Computed values

| crystal | symmetry | system | functional | remark | theoretical band gap [eV] | expt. |
|---|---|---|---|---|---|---|
| rhombohedral Br<sub>3</sub>Cs<sub>3</sub>I<sub>6</sub>Sb<sub>2</sub> | R3m, No. 160 | - | HSE06 hybrid DFT | - | 2.26 | - |
| tetragonal AgCl<sub>3</sub>Cs | I4/mmm, No. 139 | - | HSE06 hybrid DFT | - | 0.00 | - |
| orthorhombic BrHIRb | Ima2, No. 46 | - | HSE06 hybrid DFT | - | 4.92 | - |
| Cu3Ga3Te2I8 | C222 | - | HSE06+D3 | - | 2.33 | - |
| rhombohedral Bi₂KRb₄ | #166 | - | r2SCAN+rVV10 | - | 0.00 | - |
| cubic K<sub>4</sub>Sn<sub>23</sub> | I-43m, No. 217 | NM calculation | r2SCAN+rVV10 | - | 0.00 | - |
| cubic NdS<sub>2</sub>Tl | Fd-3m, No. 227 | - | r2SCAN+rVV10 | 4f levels left out | 1.47 | - |
| CuAuI2 | Cccm | - | r2SCAN+rVV10 | - | 1.42 | - |
| hexagonal Mn<sub>3</sub>S<sub>2</sub>Se | P6<sub>3</sub>/mmc, No. 194 | - | HSE06 hybrid DFT | - | 2.39 | - |
| alpha-BaP<sub>2</sub>Zn<sub>2</sub> | - | - | DD-RSH-CAM with spin-orbit coupling | - | 1.00 | - |
| monoclinic Br<sub>2</sub>GeITl | Cm, No. 8 | - | HSE06 hybrid DFT | - | 1.04 | - |
| half-Heusler IrSbZr | - | - | HSE06 hybrid DFT | - | 2.09 | optical gap 1.9 eV (diffuse reflectance) |
| KPO2Br2 | C2/c | - | HSE06 hybrid DFT | - | 4.92 | - |
| hexagonal AlTc<sub>3</sub> | P6<sub>3</sub>/mmc, No. 194 | - | DFT (PBEsol) | - | 0.00 | - |
| rhombohedral HgS<sub>2</sub>Sr | R-3m, No. 166 | - | HSE06 hybrid DFT | - | 3.21 | - |
| orthorhombic ClIZn | Cmc2<sub>1</sub>, No. 36 | - | DD-r2SCANH with spin-orbit coupling | - | 5.48 | - |